Task: estimate the r2SCAN result for cubic Ag2O (space group Pn-3m) (+3.6% shear strain between [001] and [110]) (remark: without LO-TO splitting).
Answer: highest zone-center phonon frequency 554 cm⁻¹
When unstrained Ag2O (Pn-3m) is measured, the highest zone-centre phonon is 540 cm⁻¹ (powder, 300 K, far-infrared absorption).

Q: What does HSE06@PBE give for mercury thiogallate (HgGa₂S₄) (space group Ama2)?
A: The calculated band gap is 1.61 eV.
Experimentally, HgGa2S4 (I-4) has a band gap of 3.0 eV (extrapolated to 0 K, by photoluminescence excitation, on a single crystal).